{"compound": "ordered InGa0.5Al0.5O3", "space_group": "P-6m2", "system": "(0001) plane strained biaxially by +0.8%", "method": "PBEsol", "lowest zone-center optical phonon frequency (negative if imaginary) [cm-1]": 87.78, "mean phonon thermal conductivity κph at a temperature of 300 K [W/m·K]": 19.35, "lattice contribution to the thermal conductivity normal to the c axis at 300 K [W/m·K]": 20.28, "κph ∥ c at 300 K [W/m·K]": 17.50, "average κL at 300 K (isotopically pure) [W/m·K]": 19.41}
{"compound": "ordered CuIn0.5Al0.5Se1.5S0.5", "space_group": "P1", "method": "PBEsol", "lowest zone-center optical phonon frequency (negative if imaginary) [cm-1]": 59.75}
{"compound": "CoCuSn2", "space_group": "P-3m1", "method": "PBEsol", "ρ × λ (directional average) [10⁻¹⁶ Ω m²]": 9.182, "resistivity–mean free path product in the basal plane [10⁻¹⁶ Ω m²]": 7.448, "ρλ along the c-axis [10⁻¹⁶ Ω m²]": 17.18, "Poisson's ratio (Voigt–Reuss–Hill average)": 0.318, "polycrystalline longitudinal sound velocity [km s⁻¹]": 4.543, "transverse sound velocity vt of the polycrystalline aggregate [km s⁻¹]": 2.346}
{"compound": "BaIrNiZn", "space_group": "R3m", "method": "PBEsol", "average DOS within approximately ±0.2 eV of the Fermi level [states/eV per atom]": 0.559, "average Fermi velocity [10⁵ m/s]": 3.632, "isotropic shear modulus μ (Hill approximation) [GPa]": 25.86, "isotropic Young's modulus in the Voigt–Reuss–Hill (VRH) scheme [GPa]": 69.98, "stiffness matrix element C11 [GPa]": 186.8, "stiffness matrix element C12 [GPa]": 85.85}
{"compound": "Sr2CuInO3S", "space_group": "P4/nmm", "measured": "band gap = 2.29 eV (powder, diffuse reflectance)", "method": "HSE06", "theoretical E_gap [eV]": 2.00}
{"compound": "zinc-blende ZnS", "space_group": "F-43m", "system": "(110) plane strained biaxially by +1.6%", "measured": "unstrained ZnS (F-43m): volume = 19.78 Å³/atom (diffraction)", "method": "Stillinger-Weber (force field)", "volume per atom [Å³ per atom]": 20.1}
{"compound": "ZrRu6Si4", "space_group": "P-6m2", "method": "r²SCAN+rVV10", "volume per atom [Å³ per atom]": 14.0}
{"compound": "ordered ZnSe0.75Te0.25", "space_group": "Pmm2", "system": "+3.6% shear deformation between [100] and [001]", "method": "HSE06", "theoretical E_gap [eV]": 2.17}